Computed values

formula & space group & case & functional & remark & ionization potential (IP) [eV] & measured \\
\hline
rhombohedral B$_{2}$AsSb(11-20) slab & R3m, no. 160 & t$_{film}$ = 3.5 Å & HSE06 & - & 5.66 & - \\
In2GaAs2Sb & P3m1 & (11-20) surface, 4.3 Å film & PBEsol & - & 5.06 & - \\
orthorhombic Ga$_{2}$InAs$_{3}$(100) slab & Imm2, no. 44 & t$_{film}$ = 4.1 Å & HSE06@PBE & - & 5.53 & - \\
rhombohedral AgHF$_{2}$(11-20) slab & R-3m, no. 166 & t$_{film}$ = 3.7 Å & PBEsol & - & 6.46 & - \\
orthorhombic ZnSiN$_{2}$(010) slab & Pna2$_{1}$, no. 33 & t$_{film}$ = 9.5 Å & HSE06 & - & 6.94 & - \\
InScSb$_{4}$Se$_{8}$Br$_{2}$ & - & two-dimensional crystal & r²SCAN & - & 5.63 & - \\
CrCl3 & - & sheet & revPBE & - & 6.67 & - \\
orthorhombic SnSiO$_{4}$(110) slab & C222$_{1}$, no. 20 & t$_{film}$ = 5.3 Å & PBE & - & 8.22 & - \\
chalcopyrite AgGaS2 & I-42d & (110) surface, 14.0 Å film & r²SCAN & - & 6.22 & - \\
rhombohedral HgMgSeTe(11-20) slab & R3m, no. 160 & t$_{film}$ = 4.4 Å & HSE06@PBE & - & 6.13 & - \\
1T-PtSe$_{2}$ & P-3m1, no. 164 & two-dimensional crystal, 1L nanosheet & LDA & - & 5.89 & - \\
orthorhombic AuHO$_{2}$ & Pmn2$_{1}$, no. 31 & two-dimensional crystal, 2L & HSE06@PBE & - & 7.76 & - \\
BeO & P42/mnm & (110) surface, 8.2 Å film & WC & doubtful: the cell's symmetry or starting geometry may have kept it from a lower structure & 5.17 & - \\
monoclinic NbYO$_{4}$(100) slab & P2$_{1}$, no. 4 & t$_{film}$ = 10.4 Å & PBE & - & 6.77 & - \\
AlGaInAs$_{3}$ & - & (010)-oriented film, ~10 Å thick ({100} of the parent tetragonal lattice), outermost As replaced by Sb & PW91 & - & 4.42 & - \\
zabuyelite (Li$_{2}$CO$_{3}$) & C2/c, no. 15 & (001) surface plane, t$_{film}$ = 5.8 Å & HSE06@PBE & - & 7.43 & - \\
rhombohedral Ca$_{2}$F$_{3}$Cl(11-20) slab & R3m, no. 160 & t$_{film}$ = 7.8 Å & PBE & - & 6.64 & - \\
B1 NaCl(110) slab & - & t$_{film}$ = 7.9 Å & LAK & - & 6.73 & NaCl (Fm-3m): ionisation energy = 9 eV \\
theta-Al$_{2}$O$_{3}$(100) slab & - & t$_{film}$ = 5.8 Å & PBE & - & 6.97 & - \\
Al2GaP2As & P3m1 & (11-20) surface, 7.8 Å film & PBEsol & - & 5.48 & - \\
In2GaP3 & I-4m2 & (100) surface, 4.0 Å film & PBEsol & - & 5.34 & - \\
rhombohedral InZnScO$_{4}$(11-20) slab & R3m, no. 160 & t$_{film}$ = 8.5 Å & LDA & - & 5.72 & - \\
orthorhombic ZnHg$_{2}$TeS$_{2}$(100) slab & Imm2, no. 44 & t$_{film}$ = 6.4 Å & r²SCAN & - & 5.75 & - \\
tetragonal SnPbTe$_{2}$(110) slab & P4/mmm, no. 123 & t$_{film}$ = 6.4 Å & r²SCAN & - & 4.30 & - \\
rhombohedral Mg$_{3}$Hg$_{2}$S$_{4}$Se(11-20) slab & R3m, no. 160 & t$_{film}$ = 6.2 Å & RPBE & - & 5.44 & - \\
β-NaFeO2-type ZnGeN$_{2}$(010) slab & - & t$_{film}$ = 9.6 Å & LDA & - & 6.39 & - \\
LiBiSeTe & Pmn21 & (100) surface, 6.7 Å film & r²SCAN & - & 5.04 & - \\
orthorhombic Mo$_{2}$SSe$_{3}$ & Pmn2$_{1}$, no. 31 & two-dimensional crystal, 1L nanosheet & r2SCAN+D3(BJ) & doubtful & 5.83 & - \\
orthorhombic SnS(010) slab & Pnma, no. 62 & t$_{film}$ = 4.0 Å & PBEsol & - & 5.16 & SnS (Pnma): ionisation energy = 4.71 eV (single crystal, 300 K, XPS) \\
3R-WS2 & R3m & sheet, 3 layers & HSE06@PBE & doubtful & 5.41 & WS2 (R3m): ionisation energy = 5.74 eV (film, 1 layer) \\
orthorhombic Ge$_{5}$Si(010) slab & Imm2, no. 44 & film thickness: 6.0 Å, termination: H & HSE06@PBE & - & 5.09 & - \\
monoclinic Ge$_{2}$Sb$_{4}$Se$_{3}$Te$_{5}$ & Cm, no. 8 & two-dimensional crystal, 1L nanosheet & r2SCAN+rVV10 & doubtful & 5.56 & - \\